| compound | space group | case | measured | method | mean atomic volume [A^3/atom] |
|---|---|---|---|---|---|
| tetragonal AlCa₃N₃ | #123 | under uniaxial strain of -1% in the [001] direction | - | DFT-HSE06 | 16.2 |
| orthorhombic ordered GaAs₀.₂₅Sb₀.₇₅ | #25 | - | - | DFT-PBEsol | 27.0 |
| rhombohedral CdB₂PbO₆ | #148 | -1.2% biaxial strain parallel to (101̄0) | - | DFT-PBEsol | 11.1 |
| Br3F | Cmc21 | - | - | rVV10 | 27.2 |
| cubic Na₆OTe₂ | #225 | - | - | MACE-MPA-0 (machine-learned potential) | 25.1 |
| B2 NiAl | Pm-3m | - | volume = 11.96 Å³/atom (diffraction) | r2SCAN-L | 11.8 |
| tetragonal AgAuZrHf | #99 | - | - | GAM | 20.4 |
| tetragonal AlCu₂Pd | #123 | - | - | vdW-DF3-opt1 | 12.8 |
| trigonal HfAg₂P₂ | #164 | - | - | BEEF-vdW | 18.8 |
| tetragonal Al₂CuNiPt₂Ti₂ | #115 | under uniaxial strain of -1% in the [001] direction | - | SG4 | 13.9 |
| monoclinic ordered CdS₀.₂₅Se₀.₇₅ | #6 | +0.8% biaxial strain parallel to (001) | - | DFT-r2SCAN | 28.2 |
| hexagonal ordered W₀.₅Mo₀.₅Ru₃ | #187 | - | - | DFT-PBEsol | 13.8 |
| tetragonal Cu₂AlNi | #119 | - | - | WC | 11.7 |
| cubic PbRhTiLi | #216 | - | - | PET-OMAD-S (machine-learned potential) | 15.8 |
| tetragonal TiScP₂ | #123 | - | - | DFT-r2SCAN | 17.0 |
| rhombohedral BiBaO₃ | #146 | - | BiBaO3 (C2/m): volume = 16.35 Å³/atom (diffraction) | r2SCAN+D4 | 18.0 |
| rhombohedral Mg₂Cd₃S₃Se₂ | #160 | - | - | DFT-PBEsol | 25.3 |
| trigonal Cr₂TiSiC₄ | #156 | - | - | BEEF-vdW | 11.1 |
| trigonal Ti₂HfSiC₄ | #156 | +0.8% biaxial strain parallel to (0001) | - | PET-OMat-S+D3(BJ) (machine-learned potential) | 12.9 |
| CuSnAsTe | R3m | - | - | TM | 26.5 |
| tetragonal CaTe₂ | #140 | - | - | DFT (LDA) | 28.8 |
| MgCd2HgSe4 | I-42m | +1.2% biaxial strain in the (001) plane | - | DFT-HSE06 | 28.6 |
| La2Se3 | Pnma | - | - | DFT-PBEsol | 27.1 |
| tetragonal NbZrSi₂Sb₂ | #99 | - | - | DFT-r2SCAN | 19.3 |
| tetragonal Al₅Co₄Ru | #123 | - | - | SOGGA | 11.6 |
| trirutile-type Bi₂MgO₆ | - | - | - | optB88-vdW | 13.5 |
| orthorhombic ZnHg₂CdTe₄ | #25 | - | - | DFT-r2SCAN | 33.6 |
| orthorhombic PbSnRb₄As₄ | #23 | - | - | DFT-HSE06 | 37.9 |
| tetragonal Mo₅TiSi₄ | #123 | - | - | MACE-MPA-0 (machine-learned potential) | 14.5 |
| cubic Ni₂Ti | #227 | - | - | SCAN+rVV10 | 12.0 |
| tetragonal Pd₂PtMg₃ | #123 | - | - | DFT-r2SCAN | 15.6 |
| monoclinic ordered Sc₀.₅Ga₀.₅N | #8 | - | - | DFT-HSE06 | 12.5 |